DFT results

HSE06 hybrid DFT predicts that PbBr2 in #64 (biaxial ε∥ = +0.5%, (001) plane) has a computed E_gap of 3.20 eV. In experiments on unstrained PbBr2 (Pnma), the band gap is 4.1 eV (8 K, two-photon excitation spectroscopy).

WC gives cubic AlP ((001) biaxial strain, ε∥ = +2.25%, ε⊥ = 0) a computed E_gap of 1.43 eV. As measured, unstrained AlP (zincblende, F-43m) has a band gap of 2.42 eV (300 K, indirect).

DFT (PBE) gives Pt2Pd in #194 a computed E_gap of 0.00 eV.

TPSS predicts that NaCuO2 in Cmcm has a computed E_gap of 0.52 eV.

GW (G₀W₀@PBE) predicts that ordered Ga0.25Al0.75N in #156 has a computed E_gap of 4.63 eV. In the lab, Ga0.25Al0.75N (alloy, wurtzite, P63mc) shows a band gap of 5.25 eV (film, 300 K, deep-UV photoluminescence).

DFT (PBEsol) predicts that Ca3AsSb in Pm-3m (+2.4% uniaxial strain along [110], other dimensions held) has a computed E_gap of 0.31 eV.

DFT (PBE) predicts that Sc3In2N5 in I4/mmm has a computed E_gap of 0.45 eV.

HSE06 hybrid DFT gives MgS in P63mc a computed E_gap of 4.56 eV.